Simulation summary

formula, symmetry, system, method, cell volume per atom [A^3/atom], measured
cinnabar (mercury sulfide), #154, -, SevenNet-0+D3(BJ) (machine-learned potential), 24.0, volume = 23.55 Å³/atom (diffraction)
Ba1 Ir1 Pb1, #129, under 4 GPa, CHGNet 0.3.0 (machine-learned potential), 28.0, -
S2 Se2 Sn1 Zr1, #156, -2.4% (0001) biaxial strain, r2SCAN+D3(BJ), 23.5, -
Al1 Co2 Si1, #225, ferromagnetic, HSEsol, 10.5, -
Cs2NaLi2Br5, P1, -, DFT-PBEsol, 32.5, -
In7P5As2, I-4m2, +1.5% biaxial strain in the (100) plane, GFN1-xTB (tight binding), 27.4, -
VMo2Si3C6, P3m1, +1% uniaxial strain along [1-100], DFT-r2SCAN, 11.3, -
Al4 Ca1 Ge2 Hg1, #166, -, PET-OMat-S (machine-learned potential), 21.6, -
B1 lanthanum nitride, -, -, DFT-PBEsol, 18.1, volume = 18.50 Å³/atom (diffraction)
Co6SiGe3, Cm, -1.2% uniaxial strain along [001], PET-OMAD-S (machine-learned potential), 12.0, -
molybdenum diselenide (MoSe2), #187, -, r2SCAN+D3(BJ), 21.1, -
In1 Mg1 Rb1 Te2, #67, -, DFT-PBEsol, 39.4, -